{"compound": "IrV3Zr2", "space_group": "No. 194", "system": "neutral vanadium on the iridium site, 36-atom supercell, referenced to the pure elements", "method": "PET-MAD-S 1.6 (machine-learned potential)", "E_f [eV]": 2.85}
{"compound": "NbLaCa2O6", "space_group": "No. 7", "system": "chlorine replacing oxygen (Cl_{O}) (site 6 of 6), sublattice concentration 1/24", "method": "HSE06", "ΔE_sub [eV]": 3.27}
{"compound": "θ-CuGa2", "space_group": "P4/mmm", "method": "r2SCAN", "density of states N(E) averaged over approximately E_F ± 0.4 eV [states/eV per atom]": 0.244}
{"compound": "BaSrCa4P2Sb2", "space_group": "I4mm", "method": "r2SCAN", "incompressibility [GPa]": 28}
{"compound": "Ru3V2Ge2(11-20)", "space_group": "No. 160", "system": "6.2 Å slab", "method": "HISS", "remark": "doubtful", "calculated electronic band gap [eV]": 0.26}
{"compound": "TaN", "space_group": "P-62m", "method": "PET-MAD-S 1.6 (machine-learned potential)", "V/N [Å³ per atom]": 11.5, "observed": "volume 11.34 Å³/atom (diffraction)"}
{"compound": "D022 TiAl3", "space_group": "I4/mmm", "system": "Sc substituting for Al (site 1 of 2), 1 in 27", "method": "optB88-vdW", "density of states N(E) averaged over approximately E_F ± 0.4 eV [states/eV per atom]": 0.521}
{"compound": "PdTa2S6", "space_group": "No. 12", "system": "carbon replacing sulfur (C_{S}) (site 3 of 3), sublattice concentration 1/18", "method": "r²SCAN-L", "remark": "doubtful: it includes the strain energy of another functional's geometry", "ΔE_sub [eV]": 3.89}
{"compound": "Y3PdAl5", "space_group": "P-62m", "system": "(10-10) surface, 18.1 Å film", "method": "r²SCAN+SOC", "density of states N(E) averaged over approximately E_F ± 0.2 eV [states/eV per atom]": 0.524}
{"compound": "Au2Ni", "space_group": "No. 139", "method": "EAM (force field)", "c44 [GPa]": 59.35, "Voigt-Reuss-Hill Poisson ratio ν_VRH": 0.391, "polycrystalline P-wave velocity [km s⁻¹]": 3.487, "transverse elastic wave velocity in the polycrystal [km s⁻¹]": 1.478, "elastic-constant Debye temperature T_D [K]": 201.4}
{"compound": "WCr3Ag2Sc2O16", "space_group": "No. 115", "method": "PBEsol", "m_h* (harmonic average over directions) [mₑ]": 2.188, "energy of mixing ΔE_mix (reference states: ScAgCr2O8 and ScAgW2O8, both in space group I-4m2) [meV/atom]": -16.91}
{"compound": "zinc telluride(010)", "space_group": "No. 59", "system": "19.8 Å slab", "method": "HSEsol", "ionisation energy [eV]": 5.62, "observed": "ZnTe (phase not stated): ionisation energy 5.76 eV (photothreshold)"}
{"compound": "TlK2PO4(100)", "space_group": "No. 44", "system": "8.5 Å slab", "method": "PBEsol", "ionisation energy [eV]": 5.20}
{"compound": "In4Ir2Y3", "space_group": "No. 174", "method": "HSE06", "density of states N(E) averaged over approximately E_F ± 0.4 eV [states/eV per atom]": 0.456}
{"compound": "Cu4CsS3", "space_group": "No. 123", "system": "nickel replacing copper (Ni_{Cu}), sublattice concentration 1/16", "method": "LDA", "remark": "doubtful: it includes the strain energy of another functional's geometry", "ΔE_sub [eV]": 0.07}
{"compound": "ZnPt4Fe(110)", "space_group": "No. 123", "system": "7.7 Å slab", "method": "PBEsol", "calculated electronic band gap [eV]": 0.00}